PET-OMat-S (machine-learned potential) predicts that Ni (nickel) has a volume of 10.8 Å³ per atom. In experiments on it, the volume is 10.94 Å³/atom (293 K, diffraction).

PET-MAD-S 1.6 (machine-learned potential) gives RbLaS₂ [R3̄m] a volume of 30.7 Å³ per atom. Experiment gives RbLaS2 (R-3m) a volume of 30.54 Å³/atom (293 K, diffraction).

PBEsol predicts that TiTaGe₂Si₂ [F222] has a volume of 14.8 Å³ per atom.

optB88-vdW predicts that anatase titanium dioxide [I4₁/amd] has a volume of 11.6 Å³ per atom. Measurements on it find a volume of 12.01 Å³/atom (diffraction).